Crystal  Space group  System  Theory  Remark  Calculated band gap [eV]  lab value
ordered Ge0.5Si0.5C  P3m1, no. 156  -  GW (G0W0@PBEsol)  -  3.07  -
Sr2PbSnF8  P4mm, no. 99  -  HSE06@PBE  -  4.40  -
WZrS4  P-3m1, no. 164  -  r2SCAN  -  0.00  -
PbGeO2  P4/nmm, no. 129  -  r2SCAN  -  1.74  -
theta-Al2O3  -  -  HSEsol  -  6.20  band gap = 7.4 eV (θ)
GeCSi6  R3, no. 146  (0001) plane strained biaxially by -3%, remaining dimensions unchanged  LAK  -  0.00  -
ordered Hf0.5Zr0.5O2  P-4m2, no. 115  -  HSE06  -  6.00  -
Sr2InTaO6  C2/m, no. 12  +1% isotropic strain within the (100) plane  HSE06@PBE  -  5.52  unstrained Sr2InTaO6 (P21/c): band gap = 3.84 eV (powder, diffuse reflectance)
Nb2CrSe4  C2/m, no. 12  +1% axial strain in the [100] direction  BLYP  doubtful  0.00  -
PrBiSe2Cl2  P4mm, no. 99  -  PBEsol+D3  -  0.00  -
GeHfO3  Pm-3m  -  r2SCAN  -  1.78  -
InGaAsSb  R3m, no. 160  constrained to the InGaPSb lattice  PBE  -  0.00  -